First-principles data

Task: estimate the r²SCAN+D3(BJ)-ATM result for ordered Hg0.25Mg0.75Se0.75Te0.25 [P3m1] (+1.2% (11-20) biaxial strain).
Answer: volume per atom 28.5 A^3/atom

Task: estimate the PBEsol+D3(BJ) result for lithium oxide (Li2O) [P42/mnm].
Answer: volume per atom 9.0 A^3/atom
When Li2O (Fm-3m) is measured, the volume is 8.23 Å³/atom (diffraction).